crystal  symmetry  system  functional  remark  result  experimental value
Mn2Hf2CSi2  I4/mmm  -  HSE06 hybrid DFT  doubtful  average volume per atom 15 Å^3/atom  -
LaAlRu2O6  R3  on the lattice of LaScRu2O6  HSE03  -  calculated bandgap energy 0.0 eV  -
FeCoPd4Cu10  C2/m  on the lattice of FeCoPd4Ni10  HSE12s  -  total magnetic moment per atom 0.4 μ_B/atom  -
Al₅Co₂NiRhRu  Amm2  -  HSE06 hybrid DFT  doubtful  E_f -0.8 eV per atom  -
H₆Li₃Rh  C2/m  -  MS1  -  me* 0.98 m_e  -
AsBaO₆Sb  P312  -  DFT-LDA  -  average volume per atom 14 Å^3/atom  -
cubic perovskite NaO₃Ta  -  -  HISS  -  me* 0.42 m_e  -
paramelaconite (Cu₄O₃)  -  -  MS-B86bl  -  spin polarization P close to the Fermi level -0.65 %; maximum local spin moment 0.598 μ_B  ordered moment = 0.46 μB (for Cu, on Cu²⁺, the only magnetic site, by neutron diffraction, on a natural single crystal)
ordered ZnS₀.₈Te₀.₂  I-4  -  HSE06 hybrid DFT  -  calculated bandgap energy 2.9 eV  -
Ni₄O₈Sr  R-3m  -  CHGNet 0.3.0 (machine-learned potential)  without LO-TO splitting  highest optical phonon frequency at Γ 521 cm⁻¹  -
Cd₂S₂Se₃TeZn₄  Cm  uniaxially strained by +2% along [001]  r2SCAN meta-GGA  -  me* 0.13 m_e  -
Ga₃Ru₈SiV₄  Pmmm  uniaxially strained by -2% along [010]  PET-OMat-S (machine-learned potential)  -  average volume per atom 13 Å^3/atom  -
HfPo  P6₃/mmc  -  WC  -  bulk modulus K 89 GPa  -
Hf2Sn  I4/mcm  -  PET-OMAD-S (machine-learned potential)  -  Voigt–Reuss–Hill shear modulus 58.11 GPa; Young's modulus (Voigt–Reuss–Hill average) 149.3 GPa; C11 178.8 GPa; C12 85.72 GPa; C13 68.83 GPa; C33 241.8 GPa  -
PtSSe  I2₁2₁2₁  -  PET-OMAD-S (machine-learned potential)  -  average volume per atom 19 Å^3/atom  -
BiCdSc  P4/nmm  -  HSE06 hybrid DFT  -  DOS within ~0.2 eV of EF 0.207 states/eV per atom  -
AuCu₃DyIn  R3m  -  r2SCAN meta-GGA  -  total magnetic moment per atom 0.8 μ_B/atom  -
F₆KRh  R-3  -  TM  doubtful: the cells may differ in a second way, such as a distortion that only some of them made, so their differences needn't come from the stated change  calculated bandgap energy 0.0 eV  -
Al₄MnNi₅  P4/mmm  -  DFT (PBEsol)  -  average volume per atom 12 Å^3/atom  -
Al₄CoPtRh₂  R-3m  -  DFT (PBEsol)  -  total magnetic moment per atom 0.1 μ_B/atom  -
Cu2HgSiSeS2Te  Cm  +1% uniaxial strain along [001]  r2SCAN meta-GGA  -  average volume per atom 22 Å^3/atom  -
Ba₃LaZn₄  P4/mmm  -  DFT (PBEsol)  -  DOS within ~0.2 eV of EF 0.802 states/eV per atom  -
O₃S  P2₁/c  uniaxially strained by +2% along [001]  r2SCAN+D3(BJ)  -  calculated minimum direct band gap 6.263 eV  -
CrRu₅Si₄  P4/mmm  -  optB88-vdW  not the ground state; doubtful  spin polarization P close to the Fermi level 29.80 %  -